Formula; Space group; Case; Theory; Remark; Result; experiment
InNaO; P4/mmm, No. 123; -; DFT-PBEsol; -; "density of states within about 0.2 eV of the Fermi level 0.224 states/eV per atom; mean Fermi velocity 5.531 10⁵ m/s"; -
ordered In0.5Al0.5Sb; P3m1, No. 156; -; DFT-PBEsol; -; theoretical smallest direct gap 0.340 eV; -
ordered In0.5Ga0.5Te; P-6m2, No. 187; -; PET-OMat-S+D3(BJ) (machine-learned potential); -; volume 32.5 Å³ per atom; -
CaSO4; F-43m, No. 216; uniaxially strained by +1% along [001], zero transverse strain; DFT-PBE; "doubtful: differences from other cells or methods may come from unequal k-meshes, smearings or other settings; without LO-TO splitting"; top optical phonon 1065 cm⁻¹; unstrained CaSO4 (Cmcm): highest zone-centre phonon 1160 cm⁻¹ (Raman)
NaLaZr2O6; Pmma; -; CHGNet 0.3.0 (machine-learned potential); -; volume 13.9 Å³ per atom; -
L12 AuAg3; Pm-3m, No. 221; -; LDA (VWN); -; mean Fermi velocity 10.41 10⁵ m/s; -
TaNbO5; Pm, No. 6; -2.25% [100] uniaxial strain; DFT-PBEsol; -; volume 13.6 Å³ per atom; -
ordered In0.5Ga0.5Se0.75Te0.25; P3m1, No. 156; -; r²SCAN+rVV10; -; hole mass (harmonic mean over directions) 0.578 m_e; -
MnCo2Ni; Pmma, No. 51; -; DFT-PBE; -; "lattice constant a 4.978 Å; lattice constant b 3.539 Å; lattice constant c 4.998 Å; density 8.731 g/cm³; mean distance to the nearest neighbour 2.474 Å; shortest distance from Mn to its first shell of neighbours 2.463 Å"; -
PbGe2Si5; R3m, No. 160; -; SevenNet-0 (machine-learned potential); -; energy of formation 0.19 eV per atom; -
GaN; -; external pressure of 12 GPa; DFT-PBEsol; -; static permittivity 9.6; GaN (wurtzite, P63mc) at ambient pressure: static permittivity 8.9
CsTiBr3; P63/mmc; +2% biaxial strain in the (0001) plane; PW91; doubtful: the k-mesh, or the interpolation on it, may be too coarse; largest spin moment on one atom 1.242 μB; -
Ge2BiAsTe5; P3m1; P3m1 order with 10% unlike pairs; MACE-MPA-0 (machine-learned potential); doubtful: it includes the strain energy of another functional's geometry; energy of formation -0.11 eV per atom; -
PbZnSSe; Pmm2, No. 25; -; PET-OMat-S (machine-learned potential); -; energy of formation -0.45 eV per atom; -
WAg; Pm-3m, No. 221; external pressure of 2 GPa; DFT-r2SCAN; -; "density of states within about 0.2 eV of the Fermi level 1.161 states/eV per atom; mean Fermi velocity 3.957 10⁵ m/s"; -
Mo4InSe8; F-43m, No. 216; +3% [110] uniaxial strain; DFT-PBEsol; doubtful: the cells may differ in a second way, such as a distortion that only some of them made, so their differences needn't come from the stated change; mean transverse strain -0.966 %; -
W3Mo2N5; Cm; -1% biaxial strain in the (100) plane; DFT-r2SCAN; -; "longest distance from N to its first shell of neighbours 2.230 Å; strain normal to the (100) plane 0.946 %"; -
Ge3SiO8; Cmmm; +3% biaxial strain in the (001) plane; DFT-PBEsol; -; "energy relative to the unstrained cell 17.21 meV/atom; mean in-plane stress, positive in tension 9.779 GPa"; -
ordered Zn0.5Hg0.5S; P-4m2, No. 115; +1.5% [100] uniaxial strain; DFT-PBE; without LO-TO splitting; top optical phonon 287 cm⁻¹; -
h-BN; -; uniaxially strained by +1.6% along [11-20], zero transverse strain; rev-vdW-DF2; -; "energy relative to the unstrained cell 6.004 meV/atom; uniaxial stress, positive in tension 13.54 GPa"; -
HgBr2; P42/nmc; -1% biaxial strain in the (001) plane; rev-vdW-DF2; -; "energy relative to the unstrained cell 0.366 meV/atom; mean in-plane stress, positive in tension -0.160 GPa"; -
Li2Zn; R3m, No. 160; -; PW91; -; "density of states within about 0.2 eV of the Fermi level 0.402 states/eV per atom; mean Fermi velocity 8.068 10⁵ m/s"; -
YSc2In2N5; Imm2, No. 44; -; DFT-PBE; -; volume 12.8 Å³ per atom; -
Hf3Co2Si3; Cmcm, No. 63; biaxial ε∥ = +1%, (001) plane; DFT-PBE; -; "lattice constant a 3.871 Å; lattice constant b 10.07 Å; lattice constant c 12.73 Å; density 9.878 g/cm³; mean distance to the nearest neighbour 2.464 Å; shortest distance from Si to its first shell of neighbours 2.285 Å"; -
TaWS2Se2; P3m1, No. 156; -; vdW-DF2; -; density of states within about 0.2 eV of the Fermi level 0.443 states/eV per atom; -
ordered GeTe0.5Se0.5; -; atomically thin sheet, uniaxially strained by -1% along a shortest lattice vector; RPBE; doubtful; ionization potential 4.16 eV; -
WTiO4; Pmmm; +3% biaxial strain in the (100) plane, other dimensions held; DFT-r2SCAN; -; "density of states within about 0.4 eV of the Fermi level 0.443 states/eV per atom; mean in-plane stress, positive in tension 14.97 GPa"; -
B2 MgAg; Pm-3m; -; SCAN; -; volume 17.5 Å³ per atom; volume 17.64 Å³/atom (diffraction)
Ge3BiGaTe6; R3m, No. 160; biaxial ε∥ = +2.4%, (0001) plane; vdW-DF-cx; doubtful: the average over energy may be far from the value at the Fermi level itself, and can even change the other way; density of states within about 0.4 eV of the Fermi level 0.375 states/eV per atom; -
Ga5AlP6; Pm, No. 6; biaxial ε∥ = +3%, (001) plane; DFT-PBEsol; -; "longest distance from P to its first shell of neighbours 2.408 Å; strain normal to the (001) plane -1.333 %"; -
SiO2; P6322; -; HSE06@PBE; -; theoretical smallest direct gap 7.378 eV; SiO2 (P42/mnm): optical gap 8.75 eV (single crystal, 290 K, optical absorption threshold)
W2CrO9; P4/mmm, No. 123; -; PET-OMat-S (machine-learned potential); -; elastic constant C44 59.48 GPa; -